Calculated properties

YPd2P2 (I4/mmm)
functional: r2SCAN+rVV10
density: 7.42 g/cm³
energy above competing phases: 35 meV/atom
cohesive energy: 5.10 eV/atom
states at Fermi level: 0.23 per eV per atom

B-doped Si with a doping level of 10^19.3 cm⁻³ and a growth temperature of 900 °C
functional: VASP (PBEsol)
log10 of the holes per cm³: 19.30
acceptor level: 0.0263 eV
log10 of the solubility per cm³: 19.70
supersaturation: -0.109 eV

10^19.08 cm⁻³ Na-doped SnS from growth at 310 °C and anion share 1
functional: our DFT code (r2SCAN)
log10 of the holes per cm³: 19.53
acceptor level: 0.00141 eV
supersaturation: -0.227 eV

RhTeI (P-3m1)
functional: vdW-DF-cx
volume: 26.1 Å³/atom

RbRu2P2 (I4/mmm), (001) surface, another cut
functional: PBE
surface energy: 0.52 J/m2

YInSe2 (R-3m)
functional: r2SCAN
static permittivity: 33.3

LaIr4B4 (P-1)
functional: a learned potential, on a structure that the potential relaxed and DFT didn't
volume by a learned potential, on a structure that it relaxed and DFT didn't: 13.18 Å³ per atom
formation energy by a learned potential, on a structure that it relaxed and DFT didn't: -0.538 eV per atom
energy above rivals by a learned potential, on a structure that it relaxed and DFT didn't: 12 meV per atom
lab value: LaIr4B4 (P42/n): volume = 12.99 Å³/atom (diffraction)

AgSbF8 (P-1)
functional: r2SCAN+rVV10
volume: 12.9 Å³/atom

α-UO3 (P-3m1), ion: O, by: vacancy
functional: the learned potential PET-OMat (on structures that it relaxed and DFT didn't)
migration barrier for O by vacancies, by a learned potential: 0.01 eV

TbThAl4 (P6/mmm), interstitial H
functional: r2SCAN
remark: 4f moments left out
binding energy of one added H atom: 0.30 eV
volume that one added H atom takes up: -1.9 Å³
change of the cell's net moment with one H atom added: 0.00 μB

BaSrPt (F-43m)
functional: r2SCAN
calculated band gap: 0.00 eV

LaAgSi (I41md), (112) surface
functional: RPBE
barrier to splitting gaseous NH3 in RPBE: 0.39 eV
barrier to splitting adsorbed NH3 in RPBE: 1.02 eV
transition-state energy for splitting NH3 in RPBE: 0.39 eV
adsorption energy of whole NH3 in RPBE: -0.63 eV
energy of NH3's fragments side by side in RPBE: -0.63 eV